Within PET-OMat-S (machine-learned potential), Cu4PdHf [F-43m] is found to have a cell volume per atom of 14 A^3/atom. Sn3GeSe8 [C2] was studied in r2SCAN meta-GGA, where its cell volume per atom equals 32 A^3/atom. Within LDA+U, MgCd2S3 [P-3m1] is found to have a cell volume per atom of 18 A^3/atom. MgBa2Te2I2 [I4/mmm] was studied in r2SCAN meta-GGA, where its cell volume per atom equals 40 A^3/atom. Within PET-OMat-S (machine-learned potential), spinel magnesium orthogermanate ((001)-plane biaxial strain: -2%) is found to have a cell volume per atom of 10 A^3/atom. Experimentally, unstrained Mg2GeO4 (Fd-3m) has a volume of 10.01 Å³/atom (diffraction). Ga2In3P4Sb [Cm] was studied in r2SCAN meta-GGA, where its cell volume per atom equals 25 A^3/atom. Within PET-OMAD-S (machine-learned potential), In4PAsSb2 [R3m] is found to have a cell volume per atom of 31 A^3/atom. Within HSE06 hybrid DFT, Ta3MoN4 [P-6m2] is found to have a cell volume per atom of 10 A^3/atom. Within BLYP, Al3NP2 [P63mc] (7.5 GPa) is found to have a cell volume per atom of 17 A^3/atom. HgP2 [Pna21] was studied in GGA-PBEsol, where its cell volume per atom equals 23 A^3/atom. Within DFT-LDA, RhLaMgGe2 [I-4m2] is found to have a cell volume per atom of 19 A^3/atom. Within rVV10, BaBi2O4 [C2/m] (+1.2% biaxial strain in the (100) plane) is found to have a cell volume per atom of 20 A^3/atom. Within HSE06 hybrid DFT, Al2ZnNiIr2Ti3 [Amm2] is found to have a cell volume per atom of 15 A^3/atom. Within BEEF-vdW, CuPt-type GaInP2 ((10-10)-plane biaxial strain: +3%) is found to have a cell volume per atom of 25 A^3/atom. C2F6S [P21/m] (4 GPa) was studied in HSE06+D3(BJ), where its cell volume per atom equals 12 A^3/atom. Within DFT-LDA, BaHOBr [P63mc] is found to have a cell volume per atom of 22 A^3/atom. Within r2SCAN meta-GGA, GaGe2Sb [I-42d] (6 GPa) is found to have a cell volume per atom of 24 A^3/atom. CdZnPt8Co2 [I4/mmm] was studied in HSE06 hybrid DFT, where its cell volume per atom equals 15 A^3/atom. cubic SrF2 [Fm-3m] (started as Pnma) was studied in GGA-PBEsol, where its cell volume per atom equals 16 A^3/atom. When SrF2 (Fm-3m) is measured, the volume is 15.54 Å³/atom (diffraction). fcc copper (uniaxial [001] strain of +1%) was studied in r2SCAN meta-GGA, where its cell volume per atom equals 11 A^3/atom. In the lab, unstrained Cu (Fm-3m) shows a volume of 11.79 Å³/atom (293 K, diffraction). Within PET-MAD-S 1.6+D3(BJ) (machine-learned potential), Ba2SrNBi [P4/mmm] is found to have a cell volume per atom of 31 A^3/atom. Zn4CdS3Te2 [R3m] ((11-20)-plane biaxial strain: -1.5%) was studied in HSE06 hybrid DFT, where its cell volume per atom equals 24 A^3/atom. zinc-blende beryllium monoxide was studied in MACE-MPA-0 (machine-learned potential), where its cell volume per atom equals 7 A^3/atom. Experimentally, BeO (P63mc) has a volume of 6.90 Å³/atom (diffraction). Within PBE0, InScN2 [Amm2] is found to have a cell volume per atom of 12 A^3/atom.